Simulation summary

BrCs2F5KMo (I4mm, No. 107), under biaxial strain of +1.5% in the (001) plane / r²SCAN / largest spin moment on one atom 1.956 μB / energy relative to the unstrained cell 1.620 meV/atom / mean in-plane stress, positive in tension 0.709 GPa
LaLuO3 (P-6m2, No. 187) / r²SCAN / electron effective mass 0.53 m_e
ordered K1.5Na0.5HOCl (Pm, No. 6) / GGA-PBEsol / static dielectric constant 9
Ti3NbPd2 (P4/mmm) / PET-OMAD-S (machine-learned potential) / volume 16 Å³/atom
Mg2Si (P6_3/mmc, No. 194) / r2SCAN+rVV10 / theoretical band gap 0.0 eV [measured: Mg2Si (cubic, Fm-3m): band gap 0.77 eV]
Ru3Zn (P4/mmm) / r²SCAN / density 11.31 g/cm³ / mean distance to the nearest neighbour 2.648 Å / lattice constant a 2.716 Å / lattice constant c 7.337 Å / mean distance from the Ru site to its 12 nearest neighbours 2.672 Å
F6SnZn (Fm-3m, No. 225) / LAK / formation energy -2.8 eV/atom
ordered Ga0.25Al0.75As0.25P0.5Sb0.25 (Cm, No. 8) / GGA-PBEsol / Vickers hardness (empirical estimate) 5.983 GPa / longitudinal speed of sound in a polycrystal 5.808 km/s / transverse speed of sound in a polycrystal 3.272 km/s / elastic Debye temperature 381.3 K
Ag2AuCl6K3 (C2/m, No. 12) / GGA-PBEsol / electron effective mass 0.64 m_e
HfMnTi4 (C2/m, No. 12), under biaxial strain of -3.6% in the (001) plane / HSE / theoretical band gap 0.0 eV
Pb5Se6Zn (C2/m, No. 12) / GGA-PBEsol / lowest optical phonon at the zone centre (negative if imaginary) -60.25 cm⁻¹
MoSSe3Ti (P3m1, No. 156), under biaxial strain of +1.6% in the (0001) plane / LDA / density of states within about 0.2 eV of the Fermi level 0.377 states/eV per atom / energy relative to the unstrained cell 6.490 meV/atom / mean in-plane stress, positive in tension 3.194 GPa
Li2TiCl6 (R-3) / r2SCAN+D3(BJ)-ATM / volume 21 Å³/atom
AlIn3GeO8 (Cm) / GGA-PBEsol / static dielectric constant 13
O2Zn (Pa-3, No. 205), under biaxial strain of -1.5% in the (001) plane / r²SCAN (remark: without LO-TO splitting) / highest zone-center phonon 892 cm-1
C6N6Na2RuZn (Fm-3m, No. 225) / TASK / electron effective mass 1.31 m_e
Cu2NiO4Si (P2/m, No. 10), -1.6% axial strain in the [001] direction / HSE / magnetic moment 0.2 μB/atom
ordered Mg0.5Cd0.25Zn0.25O (P-42m, No. 111) / PBEsol+U / theoretical band gap 1.5 eV
ordered Sn0.5Si0.5P (I-42d, No. 122) / r²SCAN / volume 22 Å³/atom
double perovskite Ba2O6SbY (Fm-3m, No. 225) / optB88-vdW / volume 15 Å³/atom
AsB2Sb (R3m, No. 160), under biaxial strain of +1.6% in the (0001) plane / r²SCAN / strain normal to the (0001) plane -0.379 %
O6Ti2Zr (Cm, No. 8), at a pressure of 5 GPa / HSE / theoretical band gap 4.8 eV
MoWOF8 (Cm) / PBEsol+SOC / magnetic moment 0.2 μB/atom
ordered Hg0.4Zn0.6S0.4Te0.6 (Imm2, No. 44) / GGA-PBEsol / volume 27 Å³/atom
CuRu2 (P6_3/mmc, No. 194) / LDA+SOC / density of states within about 0.2 eV of the Fermi level 1.164 states/eV per atom
Al2Co2NiPt (P4mm, No. 99) / WC / magnetic moment 0.2 μB/atom
Be5CdS4Te2 (P3m1, No. 156) / GGA-PBEsol / formation energy -0.7 eV/atom
Pt2S8Se2Sn3 (P3m1, No. 156) / DD-r2SCANH / theoretical band gap 1.2 eV
ordered Ga0.25Al0.75N (C2/m, No. 12), at a pressure of 8 GPa / GGA-PBEsol / theoretical band gap 3.4 eV [measured: Ga0.25Al0.75N (alloy, wurtzite, P63mc): band gap 5.25 eV (film, 300 K, deep-UV photoluminescence)]
Co2TaSi2 (I4/mmm) / PBEsol+DMFT / largest lasting moment of a d shell in the paramagnet 0.108 μB / largest instantaneous moment of a d shell 1.335 μB / mass enhancement of the quasiparticles 1.211
Cd6S2SeTe3 (Cm, No. 8) / SevenNet-0 (machine-learned potential) / transverse speed of sound in a polycrystal 1.394 km/s / elastic Debye temperature 148.1 K
AlCu3Ga2S6 (C2/m, No. 12) / GGA-PBEsol (remark: doubtful) / static dielectric constant 13